| Crystal | Symmetry | Case | experimental value | Theory | Remark | Result |
|---|---|---|---|---|---|---|
| monoclinic CsFeO₂ | Cc | transition: Curie | - | r²SCAN | - | magnetic disordering energy 235 meV per spin; fraction of the local moment magnitude retained in the spin-disordered state 103 %; pressure change on spin disordering 1.4 GPa |
| NaTmO2 | R-3m | - | - | HSE06 | 4f levels left out | computed E_gap 6.09 eV |
| Sr3TlSn3Bi | Pm | - | - | r²SCAN | - | net magnetization 0.00 μB/atom |
| tetragonal Li₈Sn | I4/mmm | - | - | r²SCAN | - | heat of formation -0.18 eV per atom |
| CuNbO3 | C2/m | - | volume 13.54 Å³/atom (diffraction) | r2SCANh | - | volume 13.7 Å³ per atom |
| tetragonal MgNiN | P4/mmm | - | - | r²SCAN | - | heat of formation -0.45 eV per atom |
| rhombohedral TlBrO₃ | R3m | - | - | HSE06 | - | computed E_g (direct) 4.94 eV |
| tetragonal CsKYTaO₅ | P4/nmm | - | - | r²SCAN | - | heat of formation -2.93 eV per atom |
| triclinic (S₂OF₂)(SeF₄) | P1 | - | - | r2SCAN+D3 | - | net magnetization 0.00 μB/atom |
| tetragonal TiTaO₄ | I4₁md | - | - | r2SCAN+U | - | net magnetization 0.00 μB/atom |
| hexagonal NaAuTe | P6₃/mmc | no spin | - | r²SCAN | - | heat of formation -0.61 eV per atom |
| tetragonal RaVHO₂ | P4/mmm | - | - | r2SCAN+U+rVV10 | - | maximum local magnetic moment 1.48 μ_B; spontaneous magnetization 0.00 T; ferromagnetic stabilization energy relative to the lowest competing magnetic order -124 meV per magnetic atom |
| tetragonal YScH₄ | P4/mmm | - | - | r²SCAN | - | net magnetization 0.00 μB/atom |
| orthorhombic TiTaOs₂ | Cmmm | - | - | GGA-PBE | - | net magnetization 0.00 μB/atom |
| rhombohedral NiBN | R3m | - | - | r²SCAN | - | net magnetization 0.23 μB/atom |
| orthorhombic BaNd₂MgO₅ | Immm | - | - | r²SCAN | - | heat of formation -3.32 eV per atom |
| cubic Gd₃PbC | Pm3̄m | - | - | r²SCAN | - | bulk modulus B_0 78 GPa |
| orthorhombic Cs₂HfO₃ | Cmcm | - | - | DD-r2SCANH with spin-orbit coupling | - | DD-r2SCANH minimum direct gap minus fundamental gap 0.00 eV |
| Ba2SrI6 | P-6 | - | - | r2SCAN+rVV10 | - | computed E_gap 3.49 eV |
| orthorhombic TlCuHfS₃ | Cmcm | - | - | HSE06 | - | computed E_g (direct) 1.77 eV |
| hexagonal RbKV₂H₆ | P6̄m2 | - | - | r2SCAN+rVV10 | - | maximum local magnetic moment 1.66 μ_B; spontaneous magnetization 0.00 T; ferromagnetic stabilization energy relative to the lowest competing magnetic order -339 meV per magnetic atom |
| tetragonal Na₆Ge₂O₇ | P4̄2₁m | - | - | r²SCAN | - | volume 13.7 Å³ per atom |
| monoclinic Tl₂Fe₄O₇ | Cm | - | - | r²SCAN | - | heat of formation -1.32 eV per atom |
| V3O6(AsO4) | Pc | - | - | r2SCAN+U | - | volumetric mass density 3.57 g/cm³; energy relative to competing phases 10 meV atom⁻¹ |